Calculated properties

GFN1-xTB (tight binding) run on HfTiSi₈C₁₀ (Cm) finished: volume = 12 Å³/atom
LDA run on ramsdellite MnO2 (Pnma) (remark: not the ground state) finished: volume = 9 Å³/atom [experimental value: volume 9.96 Å³/atom (diffraction)]
revPBE run on MgZnTe2 (R3m) finished: volume = 33 Å³/atom
Stillinger-Weber (force field) run on Zn₃CdS₃Se (Amm2) finished: volume = 22 Å³/atom
optB88-vdW run on GeSb₂Se₄ (R3m) finished: volume = 28 Å³/atom
rev-vdW-DF2 run on Ge₂BiSb₃Te₈ (Pm) finished: volume = 32 Å³/atom
optB88-vdW run on HfZrS₄ (P2/m) finished: volume = 23 Å³/atom
r²SCAN run on PbSi₅GeC₅ (Cm) finished: volume = 13 Å³/atom
PBEsol run on In5GaAl2P6Sb2 (Pm) finished: volume = 25 Å³/atom
EAM (force field) run on AlCu (P4/mmm) finished: volume = 14 Å³/atom [experimental value: AlCu (C2/m): volume 14.03 Å³/atom (diffraction)]
PBE+U run on titania (TiO₂) (P4₂/nmc) finished: volume = 10 Å³/atom [experimental value: TiO2 (P42/mnm): volume 10.39 Å³/atom (diffraction)]
PBE run on Be₃La₂As₃P (Amm2) finished: volume = 24 Å³/atom